According to PW91, FeNaAs [P4/nmm] ((001) in-plane biaxial strain of -3%) (remark: doubtful) has a DOS near EF (about ±0.2 eV) of 0.577 states/eV per atom.

According to LAK, AlOsBa2O6 [Fm-3m] (remark: not the ground state; doubtful: a missing or small moment may come from starting with too little spin, or none) has a net spin moment of 0.00 μ_B/atom.

At the SCAN level, cubic perovskite MoBaO3 shows an average volume per atom of 13.2 Å³/atom.

According to PBE, IrCaBa2O6 [Fm-3m] ([001] axis strained by +2.4%, remaining dimensions unchanged) (remark: not the ground state; doubtful) has a DOS near EF (about ±0.2 eV) of 0.167 states/eV per atom and a spin polarization around the Fermi energy of 23.50 %.

At the r2SCAN level, SnPbSr2O6 [P4/mmm] (5 GPa) shows a cell length a of 5.809 Å, a c of 4.106 Å, a D_calc of 7.158 g cm⁻³, a mean NN distance of 2.201 Å and an average distance from the Pb site to its 6 nearest neighbors of 2.084 Å.

In experiments on Mg0.2Zn0.8O (alloy, Fm-3m), the smallest direct gap is 4.73 eV (film, abstract says band gap). At the PBEsol0 level, ordered Mg0.2Zn0.8O [R3m] (under biaxial strain of +1% in the (0001) plane, other dimensions fixed) shows a calculated smallest direct gap of 3.268 eV.

According to r2SCAN, SnPdAg2 [Pm] has a DOS near EF (about ±0.2 eV) of 0.354 states/eV per atom.

At the SevenNet-0 (machine-learned potential) level, Ce2GdO3 [P-3m1] shows an average volume per atom of 15.1 Å³/atom.

According to rSCAN, TaCrS4 [P-6m2] (2 GPa) has a DOS near EF (about ±0.2 eV) of 0.403 states/eV per atom.

At the PBEsol level, TiZr2HfO8 [I-42m] (+3% uniaxial deformation along [100]) shows a calculated electronic band gap of 3.33 eV.

At the PBEsol level, KBSe2 [Cm] (at 5 GPa) shows a DOS near EF (about ±0.2 eV) of 0.349 states/eV per atom and an avg. Fermi velocity vF of 3.880 10⁵ m/s.

According to PET-MAD-S 1.6 (machine-learned potential), ZrTi2Sr3O9 [P4/mmm] (8 GPa) has an average volume per atom of 12.2 Å³/atom.

At the r2SCAN level, ordered Sn1.5Ge0.5C [Cm] shows an average volume per atom of 19.7 Å³/atom.

At the HSE06@PBE level, Ga3InP3As [Cm] ((001) in-plane biaxial strain of -3%) shows a calculated electronic band gap of 1.66 eV.

At the WC level, TiZrSr2O6 [Fm-3m] (remark: doubtful: it includes the strain energy of another functional's geometry) shows an E_f of -3.29 eV atom⁻¹.

At the EAM (force field) level, PtNiAgCu5 [Pmm2] (+1.5% uniaxial strain along [001]) shows an average volume per atom of 12.6 Å³/atom.

According to PBE+D3(BJ), Ga2SeS [P63mc] (+2% uniaxial strain along [1-100]) has a hole effective mass (harmonic mean over directions) of 0.302 m0, an E_strained − E_unstrained of 2.435 meV atom⁻¹ and a uniaxial stress (+ tensile, − compressive) of 1.804 GPa.

When unstrained CrO2 (P42/mnm) is measured, the volume is 9.50 Å³/atom (diffraction). At the PET-OMat-S (machine-learned potential) level, rutile CrO2 ((110) in-plane biaxial strain of -0.8%) shows an average volume per atom of 9.9 Å³/atom.

According to PBE, a nanosheet of MgGaAlS4 has a calculated electronic band gap of 0.00 eV.

When SiO2 (P41212) at ambient pressure is measured, the highest zone-centre phonon is 1196 cm⁻¹ (powder, infrared spectroscopy). At the PBEsol level, alpha-cristobalite SiO2 [P41212] (at 6 GPa) (remark: without LO-TO splitting) shows a highest-frequency Γ mode without LO–TO splitting of 1132 cm^-1.

In the lab, In0.5Ga1.5O3 (alloy) shows a band gap of 4.55 eV (film). At the B3LYP level, ordered In0.5Ga1.5O3 [Cm] ((010) in-plane biaxial strain of -2%) shows a calculated electronic band gap of 3.83 eV.

At the PBE level, VWO4 [Cmmm] ((010) in-plane biaxial strain of -1%) shows an average volume per atom of 10.7 Å³/atom.

According to WC, In2Sc2YN5 [R-3m] has a hole effective mass (harmonic mean over directions) of 0.414 m0.

According to PBE, MoN [I4/mmm] has a DOS near EF (about ±0.2 eV) of 0.457 states/eV per atom and an avg. Fermi velocity vF of 4.873 10⁵ m/s.